Simulation summary

[GGA-PBE] monoclinic F₆MgSn₂ (space group C2/c): volumetric mass density = 3.22 g/cc, cohesive energy per atom = 4.31 eV/atom
[r²SCAN] tetragonal MnMoO₄ (manganese(II) molybdate) (space group I4₁/a): computed energy band gap = 1.74 eV
[r2SCAN0] cubic F₆KRb₂Tl (space group Fm-3m): E_form = -2.67 eV/atom
[HSE] cubic La₂MgO₆Zr (space group Fm-3m): computed energy band gap = 4.24 eV
[r²SCAN] Li3Sc2S4Cl (space group R-3m): volumetric mass density = 2.57 g/cc, decomposition energy (negative if stable) = 1 meV per atom, cohesive energy per atom = 4.62 eV/atom
[HSE] orthorhombic BiTeI (bismuth telluride iodide) (space group Pnma): computed Eg^dir = 1.77 eV; vs lab value: BiTeI (P-3m1): band gap = 0.38 eV
[r2SCAN with spin-orbit coupling] cubic RhSnTa (space group F-43m): E_inv (r2SCAN, negative for inverted bands) = 1.45 eV
[r²SCAN] tetragonal AgBaP₂Zn (space group I-4m2): volumetric mass density = 5.68 g/cc, cohesive energy per atom = 3.22 eV/atom, density of states at the Fermi level = 0.40 per eV per atom
[HSE] BaSi2O5 (space group Pnma): computed energy band gap = 6.57 eV
[r²SCAN] scheelite-type sodium rhenate(VII): volumetric mass density = 5.49 g/cc, decomposition energy (negative if stable) = -191 meV per atom, cohesive energy per atom = 5.31 eV/atom; vs lab value: density = 5.39 g/cm³
[PBEsol+DMFT at 600 K with a fixed double counting] Ti2Cr2AlC3 (space group P63/mmc), double counting: fixed, kelvin: 600: magnetic-ion PDOS normalized to the total DOS at the poorer DMFT gap edge (0 when the gap is absent or determined by a wide band) = 0.0 %
[r2SCAN+U] trigonal CoF₆FeLi (space group P312): volumetric mass density = 3.90 g/cc, decomposition energy (negative if stable) = 36 meV per atom
[GGA-PBE] rock-salt YP (space group Fm-3m): compression modulus = 86 GPa
[r2SCAN+rVV10] orthorhombic BiSr₂Te₂ (space group Pmn2₁): magnetic moment = 0.00 μB per atom
[r2SCAN+rVV10] Cs3AgCl4 (space group C2): magnetic moment = 0.00 μB per atom
[r2SCAN+rVV10] NaVF3 (space group Pnma): maximum local magnetic moment = 2.24 μ_B, magnetisation μ0M = 0.00 T, ferromagnetic stabilization energy relative to the lowest competing magnetic order = -6 meV per magnetic atom
[r²SCAN] orthorhombic Mg₃S₂Te (space group Cmc2₁), metal: Mg: reductive stability limit versus magnesium metal = 0.00 V, gravimetric magnesium storage capacity in the initial reduction step = 0 mAh/g, oxidation potential vs. Mg metal = 1.05 V, theoretical Mg capacity of the first oxidation plateau = 101 mAh/g
[HSEsol] rock salt potassium bromide (space group Fm-3m): atomic volume = 35.1 Å³ per atom; vs lab value: volume = 35.94 Å³/atom (diffraction)
[r2SCAN+rVV10] BiHgOBr (space group P4/nmm): computed energy band gap = 0.45 eV
[r²SCAN] hexagonal Ag₃BaP₃Sr₂ (space group P6₃/mmc): magnetic moment = 0.00 μB per atom
[GGA-PBE] monoclinic As₂CrMn (space group P2₁/m): E_form = -0.21 eV/atom
[GGA-PBE] orthorhombic Ca₃IrSi (space group Pmc2₁): magnetic moment = 0.00 μB per atom
[r2SCAN+rVV10] hexagonal CsMgSb (space group P6₃/mmc): E_form = -0.62 eV/atom
[a learned potential, harmonic, on a structure that the potential relaxed and DFT didn't] HoO(OH) (space group Pmn21): lowest Γ-point optical phonon frequency from a machine-learned potential (negative if imaginary) = 87 1/cm, ω_max(Γ) (MLIP, no LO-TO splitting) = 3751 1/cm, phonon ω_min over cell-doubling q (ML potential, < 0 if imaginary) = 45 1/cm, wavenumber of the largest imaginary mode from a machine-learned force field (written as negative, 0 if absent) = 0 1/cm, highest phonon frequency from a machine-learned interatomic potential = 3752 1/cm, MLIP-predicted mean phonon wavenumber = 649 1/cm
[r²SCAN] Co3InGe2 (space group P6/mmm): compression modulus = 162 GPa
[r2SCAN+rVV10] orthorhombic SrV₂O₆ (strontium metavanadate) (space group Cmc2₁), without spin polarization: volumetric mass density = 3.51 g/cc, cohesive energy per atom = 6.04 eV/atom
[GGA-PBEsol] tetragonal BaN₂O₃SrZr₂ (space group P4/nmm): E_form = -2.51 eV/atom
[r²SCAN] cubic Al₂BNi₆ (space group Fm-3m): atomic volume = 10.6 Å³ per atom
[r²SCAN] KPbSb (space group P63/mmc): volumetric mass density = 6.23 g/cc, decomposition energy (negative if stable) = 83 meV per atom, cohesive energy per atom = 2.43 eV/atom
[HSE] monoclinic B₂Mg₃N₄ (space group P2/c): computed energy band gap = 3.90 eV
[r²SCAN] hexagonal CuMgY (space group P-62m): computed energy band gap = 0.00 eV
[r2SCAN+U] KCoMnF6 (space group I-4m2): atomic volume = 14.0 Å³ per atom